First-principles data

formula & symmetry & system & measured & functional & remark & maximum zone-center phonon frequency (no LO-TO splitting) [cm^-1] \\
\hline
S (elemental sulfur) & P3121 & +1.6% biaxial strain parallel to (11-20) & unstrained S (orthorhombic S8, Fddd): highest zone-centre phonon = 470 cm⁻¹ (powder, Raman) & PBE+D4 & without LO-TO splitting & 455 \\
Sn4Ge7Si & P3m1 & - & - & PET-OMAD-S (machine-learned potential) & without LO-TO splitting & 350 \\
Mg2HfZrO6 & P4/mmm & - & - & MACE-MPA-0 (machine-learned potential) & without LO-TO splitting & 838 \\
Li2SbVO6 & R-3 & - & - & vdW-DF-C09 & without LO-TO splitting & 775 \\
Mg2PbSi & P63/mmc & - & - & DFT-PBEsol & without LO-TO splitting & 232 \\
In3GaAs2Bi2 & P-4m2 & keeping the In3GaAs2Sb2 lattice & - & MACE-MPA-0+D3(BJ) (machine-learned potential) & without LO-TO splitting & 229 \\
InGaPAs & P-4m2 & -1.2% biaxial strain in the (110) plane & - & PET-OMat-S (machine-learned potential) & without LO-TO splitting & 332 \\
Sn3C2Ge & Imm2 & - & - & MACE-MPA-0 (machine-learned potential) & without LO-TO splitting & 468 \\
AlB2-type niobium diboride & - & - & - & DFT-PBEsol & without LO-TO splitting & 808 \\
InTe & R3m & - & - & PET-MAD-S 1.6+D3(BJ) (machine-learned potential) & without LO-TO splitting & 207 \\
HfZrN2 & P4/nmm & - & - & MACE-MPA-0 (machine-learned potential) & without LO-TO splitting & 453 \\
antiperovskite Sc3AlC & Pm-3m & - & - & DFT-PBE & without LO-TO splitting & 450 \\
Cs2Na2Sb2O5 & Cm & - & - & MACE-MPA-0 (machine-learned potential) & without LO-TO splitting & 678 \\
PdTe2 (palladium ditelluride) & Pa-3 & - & - & DFT-PBE & without LO-TO splitting & 149 \\
Ag9InAuBi & P3m1 & - & - & PET-OMAD-S (machine-learned potential) & without LO-TO splitting & 154 \\
cubic tungstia & - & uniaxial strain ∥ [001]: -1.6% & - & DFT-PBEsol & without LO-TO splitting & 641 \\
FeIr2Ni & P4/mmm & - & - & SevenNet-l3i5 (machine-learned potential) & not the ground state; without LO-TO splitting & 345 \\
h-ScN & P63/mmc & - & ScN (Fm-3m): highest zone-centre phonon = 340.7 cm⁻¹ (film, spectroscopic ellipsometry) & DFT-PBE & without LO-TO splitting & 497 \\
zinc-blende GaSb & F-43m & +4.5% biaxial strain in the (001) plane & unstrained GaSb (zinc blende, F-43m): highest zone-centre phonon = 225.6 cm⁻¹ (Raman scattering) & MACE-MPA-0 (machine-learned potential) & without LO-TO splitting & 189 \\
CaO (burnt lime) & - & - & highest zone-centre phonon = 311 cm⁻¹ & SevenNet-0 (machine-learned potential) & without LO-TO splitting & 235 \\
Cu5Co3 & P-6m2 & - & - & EAM (force field) & without LO-TO splitting & 290 \\
wurtzite InP & P63mc & +1.6% uniaxial strain along [1-100] & unstrained InP (zinc blende (B3), F-43m): highest zone-centre phonon = 306.9 cm⁻¹ (confocal micro-Raman) & DFT-PBE & without LO-TO splitting & 314 \\
ScYAl2N4 & P2/m & - & - & PET-MAD-S 1.6 (machine-learned potential) & without LO-TO splitting & 720 \\
WMo2 & Fmmm & - & - & DFT-r2SCAN & without LO-TO splitting & 240 \\
RuCo2Si6 & P-3m1 & - & - & MACE-MPA-0 (machine-learned potential) & without LO-TO splitting & 355 \\
YAgZnP2 & P3m1 & - & - & PET-MAD-S 1.6 (machine-learned potential) & without LO-TO splitting & 306 \\
InAlO3 & R3m & - & - & MACE-MPA-0 (machine-learned potential) & without LO-TO splitting & 674 \\
WSeTe & P-6m2 & - & - & PBE+D3(BJ) & without LO-TO splitting & 293 \\
Cs2PbSnI6 & P4/m & - & - & DFT (LDA) & without LO-TO splitting & 119 \\
BiTaC2 & R3m & - & - & MACE-MPA-0+D3(BJ) (machine-learned potential) & doubtful: it relaxed to a cell whose proportions differ from the given one's by over 8%; without LO-TO splitting & 486 \\
SiGe & P-6m2 & (10-10) biaxial strain, ε_∥ = +2.4%, ε_⊥ = 0 & Si0.5Ge0.5 (diamond-type random alloy, Fd-3m): highest zone-centre phonon = 490 cm⁻¹ (film, 300 K, Raman scattering) & GFN1-xTB (tight binding) & without LO-TO splitting & 398 \\
WSSe & - & two-dimensional structure & - & DFT-PBE & without LO-TO splitting & 411 \\